First-principles data

Within r²SCAN, In substituting for Ga in intermetallic Mg<sub>2</sub>Ga<sub>2</sub>Al<sub>3</sub> [C2/m] (substituted fraction x = 1/8) is found to have an a of 9.527 Å, a b-axis lattice constant of 4.049 Å, a c of 6.748 Å, a doped-site bond distance d<sub>avg</sub>, averaged over the 9 nearest neighbours of 2.872 Å and a ΔV<sub>atom</sub>/V<sub>atom</sub> of 1.994 %.
beta-plumbic oxide [P4<sub>2</sub>/mnm] was studied in r²SCAN, where its a equals 4.986 Å and its c equals 3.404 Å. When PbO2 (P42/mnm) is measured, a = 4.958, c = 3.388 Å (diffraction).
Within GGA-PBEsol, a (10-10)-oriented slab of intermetallic Mg<sub>3</sub>Ir<sub>2</sub>PdIn<sub>3</sub> (around 13 Å in thickness, indices relative to the ordered structure's axes) is found to have an a of 3.123 Å, a b-axis lattice constant of 7.674 Å, a mean nearest-neighbour distance of 2.701 Å and a geometric thickness (center to center of the outermost atoms) of 11.68 Å.
Within r²SCAN+rVV10, In substituting for W (site 2 of 2) in NbW2SnS8 [P3m1] (1 in 6) is found to have an a of 3.358 Å, a c of 24.61 Å, a doped-site bond distance d<sub>avg</sub>, averaged over the 6 nearest neighbours of 2.648 Å and a ΔV<sub>atom</sub>/V<sub>atom</sub> of 2.783 %.
Within GGA-PBEsol, the yttrium silver sulfide YAgS<sub>2</sub> [Pnma] is found to have an a of 13.31 Å, a b-axis lattice constant of 4.029 Å and a c of 6.511 Å.
strontium tellurate [Pbcn] was studied in HSE, where its a equals 5.604 Å, its b-axis lattice constant equals 13.13 Å, its c equals 5.024 Å, its volumetric mass density equals 5.015 g/cm³, its mean nearest-neighbour distance equals 1.989 Å and its shortest interatomic distance d<sub>min</sub> equals 1.841 Å. Measurements on it find a = 5.605, b = 13.181, c = 5.003 Å (295 K, diffraction, on the paper's own axes).
Within HSE, K<sub>2</sub>PbSSe [P-1] is found to have an a of 4.365 Å, a b-axis lattice constant of 9.120 Å and a c of 9.586 Å.
Within r²SCAN+D3(BJ), Ta substituting for vanadium in H<sub>2</sub>VO<sub>3</sub> [C2/c] (dopant: Ta, 25%) is found to have an a of 10.77 Å, a b-axis lattice constant of 3.720 Å, a c of 6.186 Å, an average nearest-neighbor distance at the doped site of 1.828 Å and a ΔV<sub>atom</sub>/V<sub>atom</sub> of 1.927 %.
Within r²SCAN, Au substituting for Pt (9-fold site) in hafnium platinum nickel silicide HfPt<sub>2</sub>NiSi<sub>4</sub> [Pm] (substituted fraction x = 1/8) is found to have an a of 5.416 Å, a b-axis lattice constant of 3.718 Å, a c of 5.971 Å, a doped-site bond distance d<sub>avg</sub>, averaged over the 9 nearest neighbours of 2.706 Å and a ΔV<sub>atom</sub>/V<sub>atom</sub> of 0.787 %.
Within r²SCAN, LaTa2Ru3 [P4/mmm] is found to have an a of 3.154 Å and a c of 10.81 Å.
Within r²SCAN, B substituting for Zn in magnesium scandium zinc oxide MgSc<sub>4</sub>ZnO<sub>8</sub> [R3m] (substituted fraction x = 1/4) is found to have an a of 6.152 Å, a c of 15.11 Å, a doped-site bond distance d<sub>avg</sub>, averaged over the 4 nearest neighbours of 1.795 Å and a ΔV<sub>atom</sub>/V<sub>atom</sub> of -0.119 %.
A (110) film of IrCo2Al (about 7 Å thick) was studied in GGA-PBEsol, where its a equals 3.703 Å, its b-axis lattice constant equals 6.891 Å, its mean nearest-neighbour distance equals 2.446 Å and its geometric thickness (center to center of the outermost atoms) equals 5.888 Å.
Hf2TiS2Se4 [C2/m] was studied in HSE06+D3, where its a equals 18.87 Å, its b-axis lattice constant equals 3.633 Å, its c equals 6.181 Å, its volumetric mass density equals 6.152 g/cm³, its mean nearest-neighbour distance equals 2.544 Å and its conventional unit cell angle β equals 90.17 degrees.
Within r²SCAN, Hg substituting for Al (next to 9 Al and 3 Pt) in PtCu3Al3 [R3m] (1 in 12) is found to have an a of 2.790 Å, a c of 43.57 Å, a doped-site bond distance d<sub>avg</sub>, averaged over the 12 nearest neighbours of 2.796 Å and a ΔV<sub>atom</sub>/V<sub>atom</sub> of 1.401 %.
intermetallic MnIr<sub>3</sub>Al<sub>2</sub> [P4/mmm] was studied in r²SCAN, where its a equals 2.990 Å and its c equals 9.179 Å.
Y<sub>4</sub>PtSe<sub>2</sub>S [P2/m] was studied in r²SCAN, where its a equals 7.085 Å, its b-axis lattice constant equals 3.983 Å and its c equals 7.131 Å.
Within r²SCAN, Cl substituting for As in SC16 gallium monoarsenide (substituted fraction x = 1/16) is found to have an a of 6.989 Å, a doped-site bond distance d<sub>avg</sub>, averaged over the 4 nearest neighbours of 2.848 Å and a ΔV<sub>atom</sub>/V<sub>atom</sub> of 1.202 %.
Within GGA-PBEsol, A15 V3Pt [Pm-3n] is found to have an a of 4.754 Å. In experiments on it, a = 4.814 Å (A15).
Within r²SCAN, Mn substituting for Si in tetragonal diplatinum silicide (substituted fraction x = 1/8) (remark: doubtful: the cell's symmetry or starting geometry may have kept it from a lower structure) is found to have an a of 4.040 Å, a c of 5.713 Å and a ΔV<sub>atom</sub>/V<sub>atom</sub> of 0.592 %.
SmAsTe [Pnma] was studied in GGA-PBEsol, where its a equals 7.528 Å, its b-axis lattice constant equals 4.038 Å, its c equals 10.11 Å, its volumetric mass density equals 7.624 g/cm³, its mean nearest-neighbour distance equals 2.920 Å and its shortest interatomic distance d<sub>min</sub> equals 2.596 Å. Measurements on SmAsTe (Pnma) find a = 7.618, b = 4.082, c = 9.991 Å (153 K, on the paper's own axes).
As substituting for S in ordered CdS<sub>0.25</sub>Se<sub>0.75</sub> [Pmm2] (substituted fraction x = 1/4) was studied in r²SCAN, where its a equals 4.308 Å, its b-axis lattice constant equals 8.600 Å, its c equals 6.070 Å, its doped-site bond distance d<sub>avg</sub>, averaged over the 4 nearest neighbours equals 2.588 Å and its ΔV<sub>atom</sub>/V<sub>atom</sub> equals 0.630 %.
Sn substituting for As (site 4 of 5) in Ga<sub>4</sub>B<sub>2</sub>As<sub>5</sub>Sb [P3m1] (dopant: Sn, 6.67%) was studied in r²SCAN, where its a equals 3.872 Å, its c equals 19.33 Å, its doped-site bond distance d<sub>avg</sub>, averaged over the 4 nearest neighbours equals 2.527 Å and its ΔV<sub>atom</sub>/V<sub>atom</sub> equals 1.230 %.
Within r²SCAN+D3(BJ), Sb substituting for Pt (site 1 of 2) in titanium platinum telluride TiPt<sub>3</sub>Te<sub>8</sub> [P-3m1] (substituted fraction x = 1/12) is found to have an a of 3.996 Å, a c of 22.75 Å, a doped-site bond distance d<sub>avg</sub>, averaged over the 6 nearest neighbours of 2.926 Å and a ΔV<sub>atom</sub>/V<sub>atom</sub> of 2.014 %.
Within GGA-PBEsol, Mn substituting for Fe in intermetallic MgHfFe<sub>4</sub> [F-43m] (substituted fraction x = 1/16) is found to have an a of 6.785 Å, a doped-site bond distance d<sub>avg</sub>, averaged over the 6 nearest neighbours of 2.381 Å and a ΔV<sub>atom</sub>/V<sub>atom</sub> of -0.104 %.
Ga substituting for Nb in intermetallic NbAu<sub>2</sub> [P6/mmm] (substituted fraction x = 1/9) was studied in r²SCAN, where its a equals 4.671 Å, its c equals 2.745 Å, its doped-site bond distance d<sub>avg</sub>, averaged over the 14 nearest neighbours equals 2.998 Å and its ΔV<sub>atom</sub>/V<sub>atom</sub> equals 0.456 %.
Au substituting for Pd in Ti3PdAl2 [Cmmm] (1 in 6) was studied in r²SCAN, where its a equals 3.834 Å, its b-axis lattice constant equals 11.81 Å, its c equals 4.178 Å, its doped-site bond distance d<sub>avg</sub>, averaged over the 12 nearest neighbours equals 2.828 Å and its ΔV<sub>atom</sub>/V<sub>atom</sub> equals 0.375 %.
ZrGe3 [Cmcm] was studied in r²SCAN, where its a equals 3.871 Å, its b-axis lattice constant equals 19.79 Å, its c equals 3.832 Å, its volumetric mass density equals 6.996 g/cm³, its mean nearest-neighbour distance equals 2.588 Å and its shortest interatomic distance d<sub>min</sub> equals 2.467 Å.
Within r²SCAN, intermetallic Nb<sub>2</sub>IrRh [P4/mmm] is found to have an a of 4.040 Å and a c of 3.857 Å.
Ge substituting for S in orthorhombic AgCNS [Pnnm] (substituted fraction x = 1/8) was studied in r²SCAN, where its a equals 7.294 Å, its b-axis lattice constant equals 11.43 Å, its c equals 3.766 Å, its average nearest-neighbor distance at the doped site equals 1.960 Å and its ΔV<sub>atom</sub>/V<sub>atom</sub> equals -3.196 %.
the bismuth niobium oxide Bi<sub>3</sub>NbO<sub>7</sub> [C222<sub>1</sub>] was studied in r²SCAN, where its a equals 7.880 Å, its b-axis lattice constant equals 10.92 Å and its c equals 7.612 Å.
Mg substituting for Na in juangodoyite Na<sub>2</sub>CuC<sub>2</sub>O<sub>6</sub> (substituted fraction x = 1/8) was studied in GGA-PBEsol, where its a equals 5.604 Å, its b-axis lattice constant equals 8.011 Å, its c equals 6.180 Å, its doped-site bond distance d<sub>avg</sub>, averaged over the 6 nearest neighbours equals 2.164 Å and its ΔV<sub>atom</sub>/V<sub>atom</sub> equals -1.673 %.
Within r²SCAN, the tantalum niobium carbide Ta<sub>2</sub>NbC<sub>3</sub> [P-3m1] is found to have an a of 3.161 Å, a c of 7.755 Å, a volumetric mass density of 12.15 g/cm³, a mean nearest-neighbour distance of 2.228 Å and a shortest interatomic distance d<sub>min</sub> of 2.220 Å.